First-principles data

At the DFT-HSE06 level, Na3Co2O6 in Fdd2 shows a bandgap calculated with the HSE06 hybrid functional of 1.80 eV. According to DFT-HSE06, brucite-type manganese(II) hydroxide has a bandgap calculated with the HSE06 hybrid functional of 3.31 eV. According to DFT-HSE06, KFe2OF5 in P4/mmm has a bandgap calculated with the HSE06 hybrid functional of 4.64 eV. According to DFT-HSE06, NaLaRe2O6 in Pmn2_1 has a bandgap calculated with the HSE06 hybrid functional of 2.47 eV. According to DFT-HSE06, CuSi2P3 in Imm2 has a bandgap calculated with the HSE06 hybrid functional of 0.30 eV. At the DFT-HSE06 level, SrGeOsO5 in C2/c shows a bandgap calculated with the HSE06 hybrid functional of 2.10 eV. According to DFT-HSE06, Na5Co2F12 in P1 has a bandgap calculated with the HSE06 hybrid functional of 2.67 eV. According to DFT-HSE06, NaEuPO4 in P1 has a bandgap calculated with the HSE06 hybrid functional of 3.15 eV. At the DFT-HSE06 level, vanadium(III) oxyfluoride in Pmn2_1 shows a bandgap calculated with the HSE06 hybrid functional of 2.22 eV. At the DFT-HSE06 level, orthorhombic PrMnO3 (remark: 4f levels left out) shows a bandgap calculated with the HSE06 hybrid functional of 1.31 eV. When PrMnO3 (Pnma) is measured, the band gap is 1.0 eV (perovskite, 30 K, pump-probe reflectance action spectrum). At the DFT-HSE06 level, ScCrIrO6 in P-31c shows a bandgap calculated with the HSE06 hybrid functional of 0.58 eV. At the DFT-HSE06 level, Pb(OH)3 in R3 shows a bandgap calculated with the HSE06 hybrid functional of 3.37 eV.